Computed values

| Formula | Space group | Case | Method | Result | measured |
|---|---|---|---|---|---|
| Cu3GaAl10O18 | C2/m | - | r²SCAN, without spin-orbit coupling, over all directions | electron effective mass m* 0.60 m₀ | - |
| LaBe3CoAlO7 | P31c | - | r²SCAN+U | shear modulus of elasticity 77 GPa; Young's modulus E 198 GPa | - |
| RhPt5Ge2 | P2_1/m | - | DFT (r2SCAN) | theoretical density 16.84 g cm⁻³; ΔE vs. competing phases 24 meV/atom; cohesive energy per atom 5.53 eV per atom; electronic density of states at the Fermi level N(EF) 0.70 per eV per atom | - |
| SrRuSn2 | Cmcm | (112) surface plane | DFT (r2SCAN) | surface formation energy 0.84 J/m2 | - |
| BaLaRuGeO | P4/nmm | (001) surface plane | DFT (r2SCAN) | work function Φ 2.32 eV | - |
| Zn24S23 | Pm | (100) surface plane | DFT (r2SCAN) | surface formation energy 0.54 J/m2 | - |
| pyrite-type CdSe2 | Pa-3 | interstitial H | r²SCAN+rVV10, against HSE06's band edges | EC − ED 1.18 eV; acceptor ionization energy ΔEA from the valence band edge 0.32 eV; depth of the deepest CTL from the closest band edge 0.32 eV; H⁺ interstitial formation energy at the valence band edge 1.29 eV | - |
| SmRu2Si2 | Pnma | (102) surface plane | DFT (r2SCAN) | surface formation energy 1.76 J/m2 | - |
| Hf19Os25Ga11 | I4 | dilute Cu dopant | DFT (r2SCAN) | dissolution energy of copper 1.25 eV; solution energy of Cu referenced to its chemical potential at saturation 1.25 eV; ΔV per Cu atom 0.6 Å^3; heat of solution at saturation minus that from the element 0.00 eV | - |
| BaRuO3 | Pna21 | - | r²SCAN+U | maximum local moment m_max 1.06 Bohr magnetons; Js 0.00 T | BaRuO3 (3C cubic perovskite, Pm-3m): saturation moment per atom = 0.16 μB |
| AlO | P6_3/mmc | - | DFT (r2SCAN) | average volume per atom 12.4 Å³/atom | - |
| ScNiAl | Pnma | - | DFT (r2SCAN) | ΔEf -0.65 eV per atom | - |